First-principles data

When wurtzite GaSb (P63mc, #186) ([11-20] axis strained uniaxially by +1.2%) is calculated with SevenNet-l3i5 (machine-learned potential), the elastic strain energy is 0.581 meV per atom and the σ (uniaxial, tension positive) is 0.527 GPa.
When ordered ZnS0.5Te0.5 (P3m1, #156) is calculated with PET-OMAD-S (machine-learned potential), the Hill shear modulus is 26.29 GPa, the Young's modulus E in the Hill approximation is 68.67 GPa, the elastic stiffness coefficient c11 is 98.92 GPa, the elastic stiffness coefficient c12 is 43.84 GPa, the elastic stiffness coefficient c13 is 31.82 GPa and the elastic stiffness coefficient c33 is 118.7 GPa.
When TiSi3C4 (P3m1, #156) is calculated with DFT-PBEsol, the computed E_gap is 0.80 eV.
We ran DFT-r2SCAN on LiBiI4 (Imma, #74) (under biaxial strain of +0.5% in the (001) plane) and found that its direction-averaged hole mass m_h (harmonic mean) is 0.796 m0, its elastic strain energy is 0.095 meV per atom and its mean biaxial stress (tension positive) is 0.100 GPa.
We ran DFT-PBEsol on Co3Au3Sn2 (R3m, #160) and found that its magnetization M is 0.49 μB per atom.
We ran DFT-r2SCAN on a 2D sheet of Bi3SbTe6 (+2% uniaxial strain along the shortest lattice vector) and found that its lattice parameter a is 4.456 Å, its b is 7.553 Å, its out-of-plane distance between the outermost atoms is 7.465 Å and its in-plane strain perpendicular to the loading direction is -0.470 %.
When Si2CGe (P3m1) is calculated with LAK, the computed E_gap is 0.00 eV.
We ran PET-OMat-S (machine-learned potential) on Au2AlPbO4 (P-6m2) (+1% biaxial strain in the (0001) plane) and found that its elastic strain energy is 1.184 meV per atom and its mean biaxial stress (tension positive) is 1.306 GPa.
We ran PBE+D3(BJ) on PbCdI4 (P3m1) and found that its lattice parameter a is 4.365 Å, its cell parameter along the c axis is 13.95 Å, its crystallographic density D_x is 5.966 g/cm³ and its mean nearest-neighbour distance is 3.120 Å.
When NaSrMnF6 (C2/c, #15) is calculated with PBE+U, the max. atomic spin moment m_s is 3.820 μB.
When a 2D sheet of ordered SnS0.75Se0.25 (biaxial strain ε_∥ = +2.25%) is calculated with HSE06@PBE (remark: doubtful), the electron affinity χ is 3.14 eV.
When WTaSe3Te (P3m1, #156) (under biaxial strain of +2.4% in the (0001) plane) is calculated with rev-vdW-DF2, the ε_⊥ (normal to the (0001) plane) is -1.092 %.
We ran SCAN on Ti3Co3Ge2Si (P-6, #174) (under biaxial strain of -2% in the (0001) plane) and found that its D(E) averaged from about 0.2 eV below to about 0.2 eV above E_F is 0.588 states/eV per atom.
We ran DFT-PBE on pyrophanite (MnTiO3) (R-3) and found that its mean atomic volume is 10.9 Å3/atom. In the lab, it shows a volume of 10.89 Å³/atom (diffraction).
We ran GW (G0W0 from PBE) on HfSnSSe3 (P3m1) (-1.5% biaxial strain in the (0001) plane) and found that its computed E_gap is 0.81 eV.
We ran DFT-PBE on TiSnS (P3m1, #156) and found that its softest optical mode frequency at q = 0 (negative if unstable) is 71.66 cm-1.
We ran DFT-PBEsol on ordered Sn0.2Si0.8C (R3m, #160) and found that its mean atomic volume is 11.4 Å3/atom.
When Ba3Cu3SiGe2 (R32, #155) is calculated with PBE+D3, the D(E) averaged from about 0.2 eV below to about 0.2 eV above E_F is 0.673 states/eV per atom.
We ran DFT-PBE on a 2D sheet of W2MoS6 and found that its ionisation energy is 5.77 eV.
We ran PBE+D3(BJ) on Bi2Se (P-3m1, #164) ([11-20] axis strained uniaxially by +3.6%) and found that its mean atomic volume is 30.5 Å3/atom.
We ran DFT-PBEsol on a 2D sheet of ZrSeTe and found that its lattice parameter a is 3.798 Å, its mean nearest-neighbour distance is 2.735 Å, its out-of-plane distance between the outermost atoms is 3.390 Å, its shortest Te nearest-neighbour distance is 2.898 Å and its maximum first-shell bond length around tellurium is 2.898 Å.
We ran DFT-PBEsol on S (P3121, #152) and found that its bulk modulus is 12 GPa. In experiments on S (Fddd), the bulk modulus is 7.8 GPa (298 K).
When Ta2Nb2AsP3 (Pmm2) (+2.4% uniaxial strain along [100]) is calculated with DFT-r2SCAN, the elastic strain energy is 7.282 meV per atom and the σ (uniaxial, tension positive) is 6.017 GPa.
We ran DFT-PBEsol on bcc Co (remark: doubtful) and found that its magnetization M is 1.74 μB per atom. In the lab, Co (Im-3m) shows a saturation moment per atom of 1.41 μB (bcc).
We ran LAK on Pb2AlTaO6 (P4/mmm) (remark: doubtful) and found that its CBM effective mass is 0.47 m0.
When ordered Sn0.25Ge0.75Te (C2/m, #12) is calculated with PET-OMAD-S (machine-learned potential), the Hill shear modulus is 29.89 GPa, the Young's modulus E in the Hill approximation is 73.96 GPa, the VRH Poisson's ratio is 0.237, the longitudinal wave velocity of the polycrystalline aggregate is 3.640 km/s, the v_t (polycrystal) is 2.137 km/s and the Debye temperature (elastic) is 235.5 K. Measurements on Sn0.25Ge0.75Te (alloy, R3m) find a longitudinal speed of sound of 3 km/s (resonant ultrasound spectroscopy) and a transverse speed of sound of 1.6 km/s (resonant ultrasound spectroscopy). Measurements on Sn0.25Ge0.75Te (alloy, R3m) find a shear modulus of 16.5 GPa (resonant ultrasound spectroscopy at room temperature), a Young's modulus of 42.9 GPa (resonant ultrasound spectroscopy at room temperature) and a Poisson's ratio of 0.29 (resonant ultrasound spectroscopy at room temperature).
When Cd3ZnSe4 (Pm) (+2.4% uniaxial strain along [100], other dimensions held) is calculated with DFT (LDA), the direction-averaged hole mass m_h (harmonic mean) is 0.135 m0, the elastic strain energy is 4.534 meV per atom and the σ (uniaxial, tension positive) is 2.313 GPa.
When ordered Mg0.5Zn1.5BeSe3 (P31m, #157) is calculated with PET-OMat-S+D3(BJ) (machine-learned potential), the ΔH_f is -0.77 eV atom⁻¹.
When InGa2N2As (Cm, #8) is calculated with DFT-r2SCAN, the mean atomic volume is 16.0 Å3/atom.
We ran DFT-PBE on Zr3GeO8 (Immm) (+1% uniaxial strain along [010]) and found that its computed direct band gap is 2.068 eV.
We ran SevenNet-l3i5 (machine-learned potential) on Ta2TiCo9 (P-3m1) and found that its mean atomic volume is 12.0 Å3/atom.
When InNbO4 (P-4m2, #115) (at 4 gigapascals) is calculated with DFT-PBEsol, the computed E_gap is 1.98 eV.